Calculated properties

Formula	Symmetry	Case	experimental value	Functional	Remark	Result
Mg3HgZn4Se8	P3m1	-	-	r2SCAN meta-GGA	-	E_f -0.98 eV atom⁻¹
C4H9NO4Se	#7	P = 1.5 GPa	-	r²SCAN+D3(BJ)-ATM	-	reciprocal of the direction-averaged inverse hole effective mass 1.814 m_e
γ-InSe	R3m	-1% uniaxial strain along [1-100]	unstrained InSe (3-layer polytype, R3m): hole mass = 0.73 m_e (in the basal plane, photoluminescence of acceptor levels)	rev-vdW-DF2	doubtful: the gap is so narrow that the bands may be inverted	reciprocal of the direction-averaged inverse hole effective mass 0.074 m_e
ScPd2Ga4	#166	-2% uniaxial strain parallel to [11-20]	-	HSE12s	-	calculated bandgap 0.00 eV
Cs6RbKAu4P4	#8	-	-	HSE06 hybrid DFT	-	conduction-band effective mass 0.37 m_e
Sc2Y2GaN5	#166	in the unit cell of Sc2In2GaN5	-	r2SCAN meta-GGA	-	calculated bandgap 0.61 eV
In3PAsSb	#6	-2.4% uniaxial strain parallel to [100]	-	r2SCAN meta-GGA	doubtful	k (589 nm) 0.985
Sn5SSe4	#12	-	-	DFT (PBEsol)	-	E_f -0.45 eV atom⁻¹